Q: What does r2SCAN0 give for hafnon (HfSiO4)?
A: The volume is 10.6 Å³ per atom.
When HfSiO4 (I41/amd) is measured, the volume is 10.73 Å³/atom (diffraction).

Q: What does r2SCAN+rVV10 give for scheelite HfGeO4?
A: The volume is 10.3 Å³ per atom.
In the lab, HfGeO4 (I41/a) shows a volume of 10.34 Å³/atom (diffraction).

Task: estimate the DFT (r2SCAN) result for cubic MnNi6Al (space group Fm-3m).
Answer: volume 11.1 Å³ per atom

Q: What does DFT (r2SCAN) give for tetragonal Ir2HfIn (space group I4/mmm)?
A: The volume is 16.8 Å³ per atom.

Q: What does DFT (r2SCAN) give for CaScAs (space group I4/mmm)?
A: The volume is 23.8 Å³ per atom.

Q: What does DFT (r2SCAN) give for trigonal TiMnFe4 (space group P-3m1)?
A: The volume is 12.6 Å³ per atom.

Q: What does DFT (r2SCAN) give for Zn5Se4S (space group R3m)?
A: The volume is 22.1 Å³ per atom.

Q: What does r2SCAN+rVV10 give for tetragonal Ba4SbAsO (space group I4mm)?
A: The volume is 34.5 Å³ per atom.

Q: What does DFT (r2SCAN) give for monoclinic Ag2PO3F (space group C2/c)?
A: The volume is 13.4 Å³ per atom.
As measured, it has a volume of 13.63 Å³/atom (293 K, diffraction).

Task: estimate the DFT-PBEsol result for B2 TiBe.
Answer: volume 12.3 Å³ per atom

Task: estimate the r2SCAN+rVV10 result for orthorhombic GaSiAs (space group Imm2).
Answer: volume 21.7 Å³ per atom

Task: estimate the r2SCAN+rVV10 result for rhombohedral LiErS2 (space group R-3m).
Answer: volume 19.6 Å³ per atom